Compound	Symmetry	Case	Method	Remark	Calculated min. direct gap [eV]	experiment
Mg2YVO6	Cc	-	PBE0	-	4.370	-
CdZn5S3Te3	P3m1	-	LAK	-	0.464	-
ordered Hg0.5Zn0.5S	R3m	-	PBEsol	-	0.354	-
CsO3Cl	R3m	lattice parameters set to RbO3Cl values	GW (G₀W₀@PBE)	-	8.278	-
KBiHf2O6	Amm2	(001) in-plane biaxial strain of +0.8%	MS2	-	3.880	-
cubic perovskite CsGeCl3	-	-	AM05	-	0.816	-
TlSe-type In0.5Ga0.5Se	-	(110) in-plane biaxial strain of +1.5%	HSE06	-	0.388	-
SnSi5	P21/m	(001) in-plane biaxial strain of +2%	GW (G₀W₀@PBE)	-	0.790	-
Cd6Se5Te	R3	uniaxial strain ∥ [0001]: +3%	PBE0@PBE	-	1.978	-
ordered Ta0.75Nb0.25As0.75P0.25	C2	-	LDA	doubtful: the gap is so narrow that the bands may be crossed or inverted	0.033	-
c-Zr3N4	-	-	PBEsol	-	0.761	band gap 1.6 eV (cubic (c-Zr3N4))
zincblende Si0.5Ge0.5	-	-	GW (G₀W₀@LDA)	-	2.242	-
ordered ZnS0.5Se0.5	P3m1	(0001) in-plane biaxial strain of +2%	GW (G₀W₀@PBE)	-	2.395	-
ordered Cd0.5Zn0.5Se0.75Te0.25	Cm	-	rev-vdW-DF2	-	0.207	-
β-quartz GeO2	P6222	pressurized to 4 GPa	MS2	-	3.535	GeO2 (rutile, P42/mnm) at ambient pressure: band gap 4.68 eV (10 K, optical absorption)
ordered ZnS0.25Se0.75	R3m	-	HSEsol	-	2.409	-